Computed values

[GGA-PBEsol] CsCl-type TmAu (Pm-3m), (110) surface, 7.5 Å film: mean distance to the nearest neighbour = 2.994 Å, distance between the film's outermost nuclei = 4.990 Å, shortest distance between two atoms = 2.930 Å
[r²SCAN] cubic InPd (Pm-3m), Y atom occupying an In lattice site, 1-in-16 replacement: substitution energy = -1.1 eV
[HSE06+D3] orthorhombic HgSe (Pnma), sheet, 3 ML: calculated band gap = 1.2 eV [observed: bulk HgSe (F-43m): band gap 0.0 eV (zero-gap material)]
[GGA-PBEsol] monoclinic CuNi (C2/m), (001)-oriented surface, slab thickness = 12.7 Å: calculated band gap = 0.0 eV
[r²SCAN] monoclinic GaCaI3 (C2/m), neutral Ga vacancy, calculated in a cell of 30 atoms: mean outward shift of the defect site's first shell of neighbours = 0.040 Å, largest shift of a host atom = 0.208 Å
[SOGGA] monoclinic Hf6N5 (C2/m), (110)-oriented surface, slab thickness = 13.7 Å (remark: doubtful: it includes the strain energy of another functional's geometry): surface energy = 2.6 J/m²
[r2SCAN+D3(BJ)-ATM] trigonal Cu2BaGeS4 (P3_121), neutral Cu vacancy, 24-atom simulation cell, with respect to the elemental phases: defect formation energy = 0.9 eV
[GGA-PBEsol] ScPd6Ge2 (P-62m): elastic constant C33 = 170.6 GPa, elastic constant C44 = 54.60 GPa, Poisson's ratio (Hill average) = 0.371, longitudinal speed of sound in a polycrystal = 4.679 km/s, transverse speed of sound in a polycrystal = 2.119 km/s, elastic Debye temperature = 288.0 K
[r²SCAN] orthorhombic GaNi2Y2 (Immm), (010)-oriented surface, slab thickness = 5.3 Å: mean distance to the nearest neighbour = 2.502 Å, distance between the film's outermost nuclei = 4.740 Å, shortest distance between two atoms = 2.199 Å
[LDA] ZrSnSSe3 (Pmn21): density of states within about 0.4 eV of the Fermi level = 0.278 states/eV per atom
[HSE] rhombohedral Al5CuNi2 (R3m), neutral Ni vacancy (12-fold site), calculated in a cell of 32 atoms: density of states within about 0.4 eV of the Fermi level = 0.295 states/eV per atom
[vdW-DF2] YCu6O8Cl (Fm-3m), neutral Y interstitial, 32-atom cell: density of states within about 0.4 eV of the Fermi level = 0.386 states/eV per atom
[PET-OMat-S (machine-learned potential)] Zr3RhGa5 (P-62m): bulk modulus = 118 GPa
[LDA] monoclinic MoWSe2Te2 (Cm), sheet, 2 ML: ionization potential = 5.2 eV
[mBEEF] Pd7InGe2 (I4/mmm), (100) surface, 8.0 Å film (remark: doubtful: it includes the strain energy of another functional's geometry): surface energy = 1.2 J/m²
[GGA-PBEsol] tetragonal Pt5Rh4 (I4/mmm): volume = 14 Å³ per atom
[r²SCAN] monoclinic CoAl13Nb12 (P2/m), dopants far apart: density of states within about 0.4 eV of the Fermi level = 0.541 states/eV per atom
[HSE] orthorhombic ZnSr2O3 (Immm), S atom occupying an O lattice site (next to 1 Zn), 1-in-15 replacement: calculated widest gap near the Fermi level = 2.475 eV, calculated gap between filled and empty levels = 2.475 eV
[AM05] Ga2SbS4 (I4/m), (100) surface, 3.6 Å film: work function = 5.7 eV
[LDA] triclinic SnHgCu2S2Se2 (P1): calculated band gap = 0.0 eV
[r2SCAN+SOC] hexagonal GaHf4AsN2 (P-6m2), (11-20)-oriented surface, slab thickness = 6.6 Å: density of states within about 0.2 eV of the Fermi level = 0.509 states/eV per atom
[HSE] BiHfMg, (100) film, thickness ≈ 11 Å, indexed as {110} in the underlying tetragonal cell, Al substituted for the outermost Mg: work function = 4.2 eV
[HISS+SOC] trigonal Cu2YLaO4 (P-3m1): calculated band gap = 4.4 eV
[r2SCAN+D3(BJ)] orthorhombic Sb4S3Se3 (Pmc2_1), sheet, 2 ML (remark: doubtful): ionization potential = 5.4 eV
[HSE] orthorhombic CuCo6Ti5 (Immm), (001)-oriented surface, slab thickness = 12.1 Å: density of states within about 0.2 eV of the Fermi level = 0.501 states/eV per atom
[PET-MAD-S 1.6 (machine-learned potential)] Na10LiCuAs4 (P2/m): volume = 23 Å³ per atom
[HSE] orthorhombic In2RhMg (Cmcm), neutral N interstitial, 24-atom simulation cell, with respect to the elemental phases (remark: doubtful: it includes the strain energy of another functional's geometry): defect formation energy = 1.2 eV
[BLYP] Hg2STe (P-4m2), Sb substituting for Te, 1 in 8: calculated gap between filled and empty levels = 0.000 eV
[GGA-PBEsol] monoclinic Zn2Cd3Te5 (Cm): calculated band gap = 0.8 eV [observed: Zn0.40Cd0.60Te (alloy, F-43m): band gap 1.84 eV (film, 4.5 K, exciton photoluminescence plus binding energy)]
[GGA-PBEsol] cubic SnC7 (P-43m): mean electron mass = 0.48 electron masses
[HSE06+D3] Se2PtS6 (C2/m): volume = 21 Å³ per atom
[MS-B86bl] tetragonal NbHf4C2N3 (I4mm), neutral C vacancy (next to 2 Hf and 4 Nb), calculated in a cell of 50 atoms: density of states within about 0.4 eV of the Fermi level = 0.293 states/eV per atom